DFT results

Task: estimate the DFT (PBEsol) result for AlAs3Ga3P (space group R3m) (remark: without LO-TO splitting).
Answer: highest zone-center phonon 376 cm-1

Task: estimate the r2SCAN+D3(BJ) result for Cs3O4Re (space group I-42m) (remark: without LO-TO splitting).
Answer: highest zone-center phonon 856 cm-1

Q: What does r2SCAN+rVV10 give for Ca2I6Mn (space group P-31m) (remark: without LO-TO splitting)?
A: The highest zone-center phonon is 204 cm-1.

Task: estimate the hybrid DFT (HSE06) result for GaInLi2O4 (space group I-4) (at 12 GPa) (remark: without LO-TO splitting).
Answer: highest zone-center phonon 716 cm-1

Task: estimate the r2SCAN+D3(BJ) result for Bi2O6Ra (space group P-31m) (remark: without LO-TO splitting).
Answer: highest zone-center phonon 577 cm-1

Task: estimate the PET-OMat-S (machine-learned potential) result for CuNiGe3O8 (space group Cm) (-0.75% biaxial strain in the (100) plane) (remark: without LO-TO splitting).
Answer: highest zone-center phonon 705 cm-1

Measurements on unstrained O2Ti (rutile, P42/mnm) find a highest zone-centre phonon of 826 cm⁻¹ (B2g, highest Raman-active mode).
Q: What does DFT (r2SCAN) give for O2Ti (space group Pna21) (-1% uniaxial strain along [010]) (remark: without LO-TO splitting)?
A: The highest zone-center phonon is 1010 cm-1.

When Si0.5Ge0.5 (diamond-type random alloy, Fd-3m) is measured, the highest zone-centre phonon is 490 cm⁻¹ (film, 300 K, Raman scattering).
Task: estimate the DFT (PBEsol) result for GeSi (space group Amm2) (remark: without LO-TO splitting).
Answer: highest zone-center phonon 469 cm-1

Task: estimate the DFT (PBEsol) result for NbO (space group Pm-3m) (remark: without LO-TO splitting).
Answer: highest zone-center phonon 511 cm-1

Task: estimate the DFT (PBEsol) result for SrCu2Si (space group P63/mmc) (remark: without LO-TO splitting).
Answer: highest zone-center phonon 333 cm-1

Q: What does DFT (r2SCAN) give for ILiNi2O6 (space group R3) (remark: without LO-TO splitting)?
A: The highest zone-center phonon is 660 cm-1.

Measurements on unstrained O2Ru (rutile, P42/mnm) find a highest zone-centre phonon of 716 cm⁻¹ (single crystal, B2g, highest of Raman-active modes only, Raman scattering).
Q: What does SevenNet-l3i5 (machine-learned potential) give for rutile O2Ru (+3% biaxial strain in the (110) plane) (remark: without LO-TO splitting)?
A: The highest zone-center phonon is 580 cm-1.

Task: estimate the vdW-DF-cx result for AgBa2LiSb2 (space group P-6m2) (remark: without LO-TO splitting).
Answer: highest zone-center phonon 351 cm-1

Q: What does PET-OMAD-S (machine-learned potential) give for In5GaAs2Sb4 (space group C2) (+1.5% biaxial strain in the (001) plane) (remark: without LO-TO splitting)?
A: The highest zone-center phonon is 209 cm-1.

Task: estimate the PET-OMat-S (machine-learned potential) result for Ga4HgP4Te (space group R3m) (-3.6% biaxial strain in the (0001) plane) (remark: without LO-TO splitting).
Answer: highest zone-center phonon 372 cm-1

Q: What does DFT (PBEsol) give for Nb11Fe (space group Immm) (remark: without LO-TO splitting)?
A: The highest zone-center phonon is 242 cm-1.

Q: What does SevenNet-l3i5+D3(BJ) (machine-learned potential) give for AgI6LaNa2 (space group R3) (remark: without LO-TO splitting)?
A: The highest zone-center phonon is 145 cm-1.

Q: What does DFT (r2SCAN) give for AlBiLaO6Ti (space group R3) (remark: without LO-TO splitting)?
A: The highest zone-center phonon is 716 cm-1.

Task: estimate the SevenNet-l3i5 (machine-learned potential) result for Ga12Mn (space group Im-3) (remark: without LO-TO splitting).
Answer: highest zone-center phonon 131 cm-1

Task: estimate the DFT (PBEsol) result for B4BiP2Sb (space group P-4m2) (remark: without LO-TO splitting).
Answer: highest zone-center phonon 700 cm-1

Q: What does DFT (PBEsol) give for Mg3O5Sr2 (space group Immm) (-0.8% uniaxial strain along [001]) (remark: without LO-TO splitting)?
A: The highest zone-center phonon is 614 cm-1.

Task: estimate the PET-OMAD-S (machine-learned potential) result for AlBN2 (space group R3m) (remark: without LO-TO splitting).
Answer: highest zone-center phonon 1150 cm-1

Task: estimate the hybrid DFT (HSE06) result for AlAsGa6Sb6 (space group Imm2) (+1% uniaxial strain along [100]) (remark: without LO-TO splitting).
Answer: highest zone-center phonon 327 cm-1

As measured, unstrained InNbO4 (P2/c) has a highest zone-centre phonon of 817 cm⁻¹ (powder, Raman spectroscopy).
Q: What does DFT (r2SCAN) give for InNbO4 (space group Pnc2) (+1.2% biaxial strain in the (001) plane) (remark: without LO-TO splitting)?
A: The highest zone-center phonon is 826 cm-1.

Q: What does DFT (PBEsol) give for NbV2Au3 (space group P4/mmm) (remark: without LO-TO splitting)?
A: The highest zone-center phonon is 232 cm-1.

Task: estimate the PET-OMat-S (machine-learned potential) result for As7NSi4 (space group R3) (remark: without LO-TO splitting).
Answer: highest zone-center phonon 472 cm-1

Q: What does DFT (PBEsol) give for MoPt2-type VPt2 (space group Immm) (-1% biaxial strain in the (001) plane) (remark: without LO-TO splitting)?
A: The highest zone-center phonon is 247 cm-1.

Task: estimate the SevenNet-0 (machine-learned potential) result for beta-BaO8P2Zr (remark: without LO-TO splitting).
Answer: highest zone-center phonon 1142 cm-1

Task: estimate the DFT (PBEsol) result for CN3NbTi3 (space group Pmm2) (remark: without LO-TO splitting).
Answer: highest zone-center phonon 675 cm-1

Q: What does DFT (r2SCAN) give for Ba2O6RuSr (space group I4/m) (-1% biaxial strain in the (001) plane) (remark: not the ground state; without LO-TO splitting)?
A: The highest zone-center phonon is 744 cm-1.

Q: What does DFT (PBEsol) give for ClLaTe (space group Pnma) (remark: without LO-TO splitting)?
A: The highest zone-center phonon is 200 cm-1.

Task: estimate the PET-MAD-S 1.6 (machine-learned potential) result for MoSi2-type PdZr2 (+4.5% shear strain between [110] and [001]) (remark: without LO-TO splitting).
Answer: highest zone-center phonon 209 cm-1